First-principles data

compound & symmetry & theory & result & experimental value \\
\hline
ordered GeTe0.25Se0.75 & No. 160 & HSE06 & calculated lowest direct bandgap 0.37 eV & - \\
CsNbN2 & Fd-3m & r²SCAN & calculated lowest direct bandgap 2.02 eV & - \\
Li4VO4F & No. 4 & HSE06 & calculated lowest direct bandgap 5.88 eV & - \\
CsY3O5 & No. 62 & HSE06 & calculated lowest direct bandgap 5.36 eV; bandgap calculated with spin–orbit coupling (SOC) 5.35 eV; D_calc 5.02 g/cc; energy above the convex hull of competing phases 11 meV atom⁻¹ & - \\
In4Se3 & No. 58 & HSE06 & calculated lowest direct bandgap 0.61 eV; bandgap calculated with spin–orbit coupling (SOC) 0.59 eV & band gap = 0.62 eV (optical measurement), band gap = 0.65 eV \\
BaZnB2O5 & No. 5 & HSE06 & calculated lowest direct bandgap 5.92 eV & - \\
ordered Cd0.25Zn0.75Se & No. 215 & HSE06 & calculated lowest direct bandgap 2.04 eV; bandgap calculated with spin–orbit coupling (SOC) 1.90 eV; D_calc 5.28 g/cc; energy above the convex hull of competing phases 13 meV atom⁻¹ & Cd0.25Zn0.75Se (alloy, F-43m): band gap = 2.46 eV (film, 15 K, photoluminescence) \\
AgGaGe2Se6 & Cc & HSE06 & calculated lowest direct bandgap 2.25 eV & AgGaGe2Se6 (Fdd2): optical gap = 2.24 eV (single crystal, 200 K) \\